Formula	Symmetry	Case	Theory	Remark	Result	experimental value
NbAsP	P4/nmm	-	PBEsol+DMFT	-	largest local d moment surviving at long times in the paramagnet 0.081 Bohr magnetons; largest unscreened (instantaneous) d-shell local moment 1.702 Bohr magnetons; mass enhancement factor 1.049	-
CaMgIn	P4/nmm	pressurized to 2 GPa	LDA	-	near-Fermi-level density of states (DOS, window half-width ≈ 0.2 eV) 0.411 states/eV per atom	-
Sr$_3$SeTe$_2$	P$\bar{3}$m1	-	DD-PBE0	-	calculated band gap 2.67 eV	-
trigonal lithium niobate	-	(11$\bar{2}$0)-plane biaxial strain: +1%, cell clamped out of plane	DD-r2SCANH	-	calculated band gap 5.84 eV	unstrained LiNbO3 (R3c): optical gap 3.78 eV (single crystal, indirect, non-reduced crystal, optical absorption)
Pb$_2$FeWO$_6$	Fm$\bar{3}$m	at the lattice parameters of Ba$_2$FeWO$_6$	PBEsol+SOC	-	total magnetic moment per atom 0.40 μ_B/atom	-
Zn2SSe	P3m1	+0.5% biaxial strain in the (0001) plane	PET-OMAD-S (machine-learned potential)	-	average κ$_L$ at 300 K 16.26 W/(m·K); basal-plane (⊥ c) lattice thermal conductivity at T = 300 K 17.35 W/(m·K); lattice thermal conductivity in the c direction at 300 K 14.07 W/(m·K); average lattice thermal conductivity of the isotopically pure crystal at 300 K 17.01 W/(m·K)	-
Cs$_2$MgPbSe$_4$	I$\bar{4}$2m	-	r2SCAN+rVV10	-	calculated direct band gap 1.498 eV	-
ordered Mg$_{0.75}$Zn$_{0.25}$Te	Pmm2	-	GGA-PBEsol	-	highest phonon frequency at q = 0 for the cell used in the calculation 275.8 cm-1	-
Y$_2$CuZnP$_2$O$_2$	P$\bar{4}$m2	-	GGA-PBEsol	-	bulk modulus B 91 GPa	-
ordered Ba$_2$Sb$_{0.5}$As$_{0.5}$	P4/mmm	-	GGA-PBEsol	-	near-Fermi-level density of states (DOS, window half-width ≈ 0.2 eV) 0.788 states/eV per atom; VRH shear modulus G 9.72 GPa; E$_{VRH}$ 26.08 GPa; C$_{11}$ 41.23 GPa; C$_{12}$ 25.66 GPa; C$_{13}$ 15.85 GPa	-
full-Heusler ScCo$_2$Sn	-	-	MS2	doubtful: it includes the strain energy of another functional's geometry	heat of formation -0.52 eV atom⁻¹	-
ordered MgNbI$_{0.5}$Br$_{3.5}$	Cm	-	BEEF-vdW	-	calculated band gap 0.00 eV	-
VSn$_2$I$_6$	C2/m	-	HSE06	-	maximum local spin moment 2.824 Bohr magnetons	-
yttrium fluorosulfide	Pnma	biaxial ε$_∥$ = -2%, (001) plane	GGA-PBEsol	-	static k value 11.6	-
AgCNS	Cm	-	HSE06	-	atomic volume 23.6 A^3/atom	AgCNS (C2/c): volume 18.00 Å³/atom (293 K, diffraction)
alpha-oxygen	C2/m	pressurized to 4.5 GPa	BLYP+D3	-	maximum local spin moment 1.000 Bohr magnetons	-
Ge$_3$Al$_5$	Cmmm	-	GGA-PBEsol	-	heat of formation 0.09 eV atom⁻¹	-
InAl$_3$BP$_5$	R3m	-	r2SCAN+SOC	doubtful: it includes the strain energy of another functional's geometry	heat of formation -0.40 eV atom⁻¹	-
SbGa$_2$Al$_3$As$_6$	P3m1	-	r²SCAN	without LO-TO splitting	highest optical phonon frequency at Γ 360 cm-1	-
HgScAu2Si2	P-6m2	+3% biaxial strain in the (0001) plane	GGA-PBEsol	-	lowest optical phonon frequency at Γ (imaginary shown as negative) 61.48 cm-1	-
InAsS$_4$	I$\bar{4}$	at the lattice parameters of InPS$_4$	GGA-PBEsol	-	calculated band gap 1.43 eV	-
TaW5	Cmmm	at 1.5 GPa	HSE06	without LO-TO splitting	highest optical phonon frequency at Γ 231 cm-1	-
Sr$_4$PBiO	I4mm	-	MGGAC	doubtful	m$_h$* (harmonic average over directions) 0.441 mₑ	-
CaAgRhH6	F-43m	+1.5% uniaxial strain along [001]	PET-OMat-S (machine-learned potential)	-	strain-induced change in total energy 0.408 meV atom⁻¹; uniaxial stress (tension positive) 0.934 GPa	-
Mn$_6$Zn$_2$CN	Fm$\bar{3}$m	-	r²SCAN	doubtful: two programs disagree under PBEsol	total magnetic moment per atom 2.07 μ_B/atom	-
Zr2WRh	P4/mmm	-	vdW-DF-cx	-	near-Fermi-level density of states (DOS, window half-width ≈ 0.2 eV) 0.687 states/eV per atom; Fermi velocity averaged over the Fermi surface 3.741 10⁵ m/s	-
La2PtAl3	R-3m	-	r²SCAN	-	room-temperature resistivity 31.5 micro-ohm cm	-
PdPtAgAl	I4/mmm	at the lattice parameters of PdPtAgGa	HSE06	-	calculated band gap 0.00 eV	-
YSeCl	F$\bar{4}$3m	at the lattice parameters of LaSeCl	DD-r2SCANH	-	calculated direct band gap 3.957 eV; median optical transition energy E$_{med}$ 6.735 eV	-
Sr2Ir2CdSi	P4mm	-	optB88-vdW	-	near-Fermi-level density of states (DOS, window half-width ≈ 0.4 eV) 0.309 states/eV per atom	-
ordered PbSnS$_{1.5}$Se$_{0.5}$	R$\bar{3}$m	-4.5% uniaxial deformation along [0001]	optPBE-vdW	without LO-TO splitting	highest optical phonon frequency at Γ 225 cm-1	-
Pt$_7$Ni$_2$	P$\bar{3}$1m	biaxial ε$_∥$ = +1.6%, (11$\bar{2}$0) plane	r²SCAN	-	atomic volume 14.8 A^3/atom	-